We ran r2SCAN on Bi2Ba2O5 (Ima2) (-3% biaxial strain in the (001) plane) and found that its calculated smallest direct gap is 1.699 eV. We ran vdW-DF3-opt2 on Ba2SeH2 (I4/mmm) (+1.6% uniaxial strain along [100]) and found that its calculated smallest direct gap is 1.983 eV. When Sn3Pb4S6Se (Cm) is calculated with HSE06, the calculated smallest direct gap is 0.442 eV. When TaIrO4 (Pmn21) is calculated with r2SCAN (remark: doubtful: the gap is so narrow that the bands may be crossed or inverted), the calculated smallest direct gap is 0.181 eV. When Hg4BeTe5 (I-4) (+1.6% biaxial strain in the (001) plane) is calculated with HSEsol, the calculated smallest direct gap is 0.448 eV. We ran r2SCAN+D3(BJ) on δ-oxovanadium(V) phosphate (+1% uniaxial strain along [001]) and found that its calculated smallest direct gap is 2.095 eV. We ran TPSSh on ordered Sr0.8Ba0.2S (I4/m) and found that its calculated smallest direct gap is 3.273 eV. We ran GW (G0W0@r2SCAN) on NbVO5 (P4/nmm) (+1% uniaxial strain along [001]) and found that its calculated smallest direct gap is 3.246 eV. We ran HSE06 on lithium hexafluorostannate (Li2SnF6) (P321) and found that its calculated smallest direct gap is 7.968 eV. We ran r2SCANh on Li2Ga2SiS6 (Cc) and found that its calculated smallest direct gap is 3.670 eV. When MgZn5Te6 (P3m1) is calculated with GLLB-SC, the calculated smallest direct gap is 2.163 eV. When CoRb3H6 (Fm-3m) (+1.2% biaxial strain in the (111) plane) is calculated with HSE06, the calculated smallest direct gap is 4.430 eV, the median energy of the optical transitions is 8.230 eV, the energy relative to the unstrained cell is 0.559 meV/atom and the mean in-plane stress, positive in tension is 0.537 GPa. When USrBa2O6 (R-3) is calculated with PBEsol, the calculated smallest direct gap is 2.342 eV. When lutetium sesquitelluride (Lu2Te3) (R-3m) is calculated with PBE0, the calculated smallest direct gap is 2.915 eV and the median energy of the optical transitions is 5.440 eV. When GaScY2O6 (R-3) is calculated with B1WC, the calculated smallest direct gap is 6.005 eV and the median energy of the optical transitions is 9.888 eV. When Pb6Sr2RaAs6 (P-31m) is calculated with r2SCAN, the calculated smallest direct gap is 0.569 eV. When K2HgSiTe4 (I-42m) (+1.5% uniaxial strain along [001], other dimensions held) is calculated with PBE0, the calculated smallest direct gap is 2.377 eV, the energy relative to the unstrained cell is 0.968 meV/atom and the uniaxial stress, positive in tension is 0.792 GPa. When zinc monosulfide (ZnS) (P3m1) is calculated with GW (G0W0@r2SCAN) (remark: doubtful: the k-mesh, or the interpolation on it, may be too coarse), the calculated smallest direct gap is 3.543 eV. Experiment gives ZnS (zinc blende, F-43m) a band gap of 3.68 eV (direct, bulk). When CdNa4As2 (R-3m) is calculated with evGW@r2SCAN, the calculated smallest direct gap is 1.873 eV. We ran HSE06 on zinc nitride fluoride (Zn2NF) (Fd-3m) and found that its calculated smallest direct gap is 0.748 eV. When C10H12N2 (P-1) is calculated with LDA, the calculated smallest direct gap is 3.107 eV. We ran r2SCAN on Na3Mn2AsO6 (C2/m) and found that its calculated smallest direct gap is 1.028 eV. When SnCeBa2O6 (Fm-3m) is calculated with HISS, the calculated smallest direct gap is 5.220 eV. We ran MS2 on CaTlSbCl6 (P312) and found that its calculated smallest direct gap is 3.485 eV. When C10H5ClO3 (P-1) (at 2 GPa) is calculated with HSE06+D3(BJ), the calculated smallest direct gap is 3.867 eV. We ran M06-2X on BaSrTi2Sn4O12 (I4mm) and found that its calculated smallest direct gap is 6.530 eV. When Ba2OTe (P4/nmm) (-3% biaxial strain in the (001) plane) is calculated with HSE06, the calculated smallest direct gap is 2.558 eV, the median energy of the optical transitions is 6.607 eV, the energy relative to the unstrained cell is 20.49 meV/atom and the mean in-plane stress, positive in tension is -3.504 GPa. Measurements on unstrained Ba2OTe (P4/nmm) find an optical gap of 3.0 eV (approximate value). We ran DD-RSH-CAM on Be2F3I (Cm) (+1% uniaxial strain along [010]) and found that its calculated smallest direct gap is 8.501 eV. We ran HSE06 on In6S7 (P21/m) (-1.6% uniaxial strain along [010]) and found that its calculated smallest direct gap is 0.838 eV. Measurements on unstrained In6S7 (P21/m) find a band gap of 0.75 eV (intrinsic dark conductivity). We ran GW (G0W0@PBEsol) on Al2Ti2O7 (C2/m) and found that its calculated smallest direct gap is 5.507 eV. We ran LDA on Zn2CdSSe2 (Imm2) and found that its calculated smallest direct gap is 0.910 eV. We ran N12 on Cd2OSe (I-42d) (at 8 GPa) (remark: doubtful: the gap is so narrow that the bands may be crossed or inverted) and found that its calculated smallest direct gap is 0.134 eV.